Simulation summary

When LaAlSe3 (R3c) is calculated with PBE, the energy of formation is -1.27 eV/atom.
When cubic CsPbBr3 (Pm-3m) is calculated with PBE, the energy of formation is -1.39 eV/atom.
When AuCuO₄F₂ (C2, #5) is calculated with r2SCAN+D3(BJ) (remark: doubtful: it includes the strain energy of another functional's geometry), the energy of formation is -0.48 eV/atom.
When GeBi₂Te₄ (R3m, #160) is calculated with r2SCAN+rVV10 (remark: doubtful: it includes the strain energy of another functional's geometry), the energy of formation is -0.17 eV/atom. Experimentally, GeBi2Te4 (alloy, R-3m) has a formation enthalpy of -114 kJ/mol (quantitative DTA).
We ran PET-OMAD-S (machine-learned potential) on titanium molybdenum aluminum carbide (Ti₃Mo₃Al₂C₄) (P3m1, #156) and found that its energy of formation is -0.61 eV/atom.
When hexagonal Na3Bi (P63/mmc) is calculated with PBEsol, the energy of formation is -0.38 eV/atom. As measured, Na3Bi (P63/mmc) has a formation enthalpy of -190.5 kJ/mol.
We ran r²SCAN on Be₁₀HfZr intermetallic (P6/mmm, #191) and found that its energy of formation is -0.26 eV/atom.
When B₄P₃N (P6₃mc, #186) is calculated with PBE+D3(BJ) (remark: doubtful: it includes the strain energy of another functional's geometry), the energy of formation is -0.39 eV/atom.
We ran SevenNet-0 (machine-learned potential) on platinum nickel silicide (PtNiSi₂) (Pmc2₁, #26) and found that its energy of formation is -0.60 eV/atom.
When a sheet of V2TaAsS6 (Cm) (1 layer) is calculated with PET-OMAD-S (machine-learned potential) (remark: doubtful: it includes the strain energy of another functional's geometry), the energy of formation is -0.75 eV/atom.
We ran PBE on Ni₄FeRu₃ intermetallic (R-3m, #166) and found that its energy of formation is 0.14 eV/atom.
When Sc₂BC₂ (I4/mmm, #139) is calculated with PBE, the energy of formation is -0.64 eV/atom.
We ran PET-MAD-S 1.6+D3(BJ) (machine-learned potential) on Sn₂GeS₃Se₃ (P31m, #157) and found that its energy of formation is -0.40 eV/atom.
When Mg2SSe (R3m) is calculated with PBE, the energy of formation is -1.33 eV/atom.
When Zr₂WMoAl₁₂ intermetallic (Pmmm, #47) is calculated with MACE-MPA-0 (machine-learned potential), the energy of formation is -0.35 eV/atom.
We ran r2SCAN+D3(BJ) on delta-GaSe (P63mc) (remark: doubtful: it includes the strain energy of another functional's geometry) and found that its energy of formation is -0.68 eV/atom. Experimentally, GaSe (phase not stated) has a formation enthalpy of -161.2 kJ/mol, or -0.8354 eV/atom.